ordered Zr$_{0.5}$Ti$_{0.5}$O$_2$, film, in (100) orientation,, ca. 8 Å thick, outermost oxygen exchanged for sulfur; GGA-PBE; calculated smallest direct gap 2.742 eV
δ-ZnCl$_2$(1 0 0) surface, t$_{film}$ = 6.4 Å; HSE06@PBE; calculated smallest direct gap 5.943 eV
H-LaBO$_3$; HSE06+D3(BJ); calculated smallest direct gap 6.537 eV
chalcopyrite MgSnP$_2$(1 1 0) surface, t$_{film}$ = 6.3 Å; GGA-PBEsol; calculated smallest direct gap 0.623 eV
TlGaSe$_2$(1 0 0) surface (I4/mcm, tetragonal), t$_{film}$ = 7.8 Å; HSE06@PBE; calculated smallest direct gap 1.471 eV
YInN2 (R-3m), (11-20) surface, 6.9 Å film; HSE06@PBE; calculated smallest direct gap 1.114 eV
half-Heusler ScNiSb (F-43m), (110) surface, 14.9 Å film; LDA (remark: doubtful: the gap is so narrow that the bands may be crossed or inverted); calculated smallest direct gap 0.206 eV
alpha-SnSe, 2D sheet, 3L; HSE06@PBE; calculated smallest direct gap 1.403 eV; vs measured: bulk SnSe (orthorhombic layered Pmcn, Pnma): smallest direct gap 1.05 eV (300 K, polarised white-light reflection/transmission)
ZnGaPS(11$\bar{2}$0) surface (R3m, rhombohedral), t$_{film}$ = 7.6 Å; HSE06@PBE; calculated smallest direct gap 3.208 eV
scheelite-type ZrGeO$_4$(0 0 1) surface, t$_{film}$ = 10.5 Å; GGA-PBEsol; calculated smallest direct gap 3.827 eV
ordered InSb$_{0.5}$As$_{0.5}$(1 0 0) surface (P$\bar{4}$m2, tetragonal), t$_{film}$ = 11.4 Å; GGA-PBE; calculated smallest direct gap 0.401 eV; vs measured: InSb0.5As0.5 (alloy, zinc blende, F-43m): band gap 0.11 eV (film, 5 K, magneto-infrared transmission)
PbSnSSe(11$\bar{2}$0) surface (R3m, rhombohedral), t$_{film}$ = 4.3 Å; r²SCAN; calculated smallest direct gap 1.752 eV